Computed values

* As$_2$CdSr$_2$ (Cmc2$_1$): r²SCAN V/N 29 Å^3/atom; vs expt.: volume 28.52 Å³/atom (150 K, diffraction)
* CdCl$_2$Mn (C2/m): SOGGA ω$_{max}$(Γ) of the simulation cell 267.9 cm-1, maximum local spin moment 4.276 μ_B
* Be$_2$CuInTe$_4$ (I-42m), at the lattice parameters of Be$_2$CuGaTe$_4$: GAM computed bandgap 1.0 eV
* Hg$_3$S$_5$Se$_3$Zn$_5$ (P3m1), (0001) biaxial strain, ε = +2.4%: SCAN0 computed E$_g$ (direct) 1.651 eV
* Au$_2$NiZn (I-4m2): r²SCAN lowest zone-center optical phonon frequency (negative if imaginary) 107.5 cm-1, 300 K lattice-scattering resistivity in the basal plane 8.154 micro-ohm cm, c-axis resistivity due to electron-phonon scattering at room temperature 3.897 micro-ohm cm, electron-phonon interaction constant lambda 0.186, conduction-electron mean free path at room temperature 18.14 nm
* Hf$_3$S$_4$Se$_2$ (P3m1): HSE06+D3(BJ) conduction-band effective mass 0.55 m₀
* L12 NbCo3 (Pm-3m): HSE06 lowest zone-center optical phonon frequency (negative if imaginary) 201.8 cm-1
* Al$_2$As$_4$Sr$_3$ (C2/c): LDA computed E$_g$ (direct) 1.100 eV
* As$_3$Ga$_4$In$_3$P$_4$ (R3m): PET-MAD-S 1.6 (machine-learned potential) Voigt–Reuss–Hill shear modulus 35.62 GPa, Hill Young's modulus E$_H$ 90.56 GPa, C11 116.0 GPa, C12 41.15 GPa, C13 34.71 GPa, C33 141.4 GPa
* CdHgMgS$_3$ (Cm): PBEsol V/N 24 Å^3/atom
* Sc2PdAu (P4/mmm): r2SCAN+rVV10 computed bandgap 0.0 eV
* PbSiSn$_2$ (C2): LDA V/N 30 Å^3/atom
* AsPSc$_2$Se$_8$ (P1), at the lattice parameters of Au$_2$AsPSe$_8$: rVV10 average nearest-neighbor distance 2.403 Å, Sc-site bond length averaged over the 4 nearest neighbours 2.722 Å
* Cd$_3$HgS$_2$Se$_2$ (R3m): PET-OMat-S (machine-learned potential) ΔE$_f$ -0.5 eV atom⁻¹
* TaV3C2N2 (P3m1): PET-OMAD-S (machine-learned potential) Voigt–Reuss–Hill shear modulus 204.7 GPa, Hill Young's modulus E$_H$ 502.6 GPa, C11 523.6 GPa, C12 128.8 GPa, C13 211.6 GPa, C33 656.4 GPa
* InScTi (Cmcm): r²SCAN lattice parameter a 4.928 Å, unit-cell parameter b 8.535 Å, c-axis lattice parameter 5.976 Å, volumetric mass density 5.487 g cm⁻³, average nearest-neighbor distance 2.893 Å, average distance from Ti to its 14 nearest neighbors 3.181 Å
* beta-molybdenum digermanide, -1.6% strain applied along the [001] axis: r2SCAN+D3(BJ) density of states within about 0.2 eV of the Fermi energy 0.115 states/eV per atom, E$_{strain}$ 4.610 meV per atom, uniaxial stress (tension positive) -6.431 GPa
* Hf3CO2 (Immm): HISS+SOC density of states within about 0.2 eV of the Fermi energy 0.210 states/eV per atom
* Nb2Ti2CN3 (P2/m): SevenNet-0 (machine-learned potential) V/N 10 Å^3/atom
* Ca$_2$MgTe$_3$ (Cmcm): LDA computed bandgap 1.8 eV
* Ag$_2$InNi (I4/mmm), at the lattice parameters of AuAg$_2$In: HSE06 (remark: doubtful) lowest zone-center optical phonon frequency (negative if imaginary) -133.2 cm-1
* MoS$_2$Se$_2$Sn (P-6m2): HSE06+D3(BJ) lowest zone-center optical phonon frequency (negative if imaginary) -28.57 cm-1
* Al$_2$AsSb (I-42d): PET-MAD-S 1.6 (machine-learned potential) Voigt–Reuss–Hill shear modulus 33.22 GPa, Hill Young's modulus E$_H$ 83.68 GPa, C11 87.94 GPa, C12 42.92 GPa, C13 43.28 GPa, C33 87.09 GPa
* Li$_2$S$_3$Si (Cmc2$_1$): r2SCAN+D3(BJ)-ATM (remark: without LO-TO splitting) highest phonon wavenumber at q = 0 (without LO–TO splitting) 598 cm-1
* Mg2HfS3O (Cm): r2SCAN+D3(BJ) lowest zone-center optical phonon frequency (negative if imaginary) 94.51 cm-1, average ε$_∞$ 4.612, polarization-averaged long-wavelength refractive index 2.147
* K$_3$RbSe$_4$Zn$_2$ (Cm): HSE06 computed E$_g$ (direct) 3.168 eV
* As$_2$Li$_2$MgZn (P-4m2): PBEsol θ$_D$^el 401.3 K
* TiVSi2 (Pmc21): HSE06 computed bandgap 0.0 eV
* CaRh$_2$Sc (P4/mmm): r²SCAN ΔE$_f$ -0.7 eV atom⁻¹
* Li2O (P42/mnm), +1.5% uniaxial strain along [100]: HSE12s computed bandgap 5.5 eV; vs expt.: unstrained Li2O (Fm-3m): band gap 8.0 eV
* HfN$_3$NbZr (P6$_3$mc): HISS density of states within about 0.4 eV of the Fermi energy 0.131 states/eV per atom
* NaZnP (P63/mmc): PET-OMat-S (machine-learned potential) Voigt–Reuss–Hill shear modulus 25.07 GPa, Hill Young's modulus E$_H$ 62.13 GPa, Poisson's ratio ν$_H$ in the Hill approximation 0.239, polycrystalline longitudinal sound velocity 4.809 km s⁻¹, shear sound speed (polycrystalline) 2.816 km s⁻¹, θ$_D$^el 337.5 K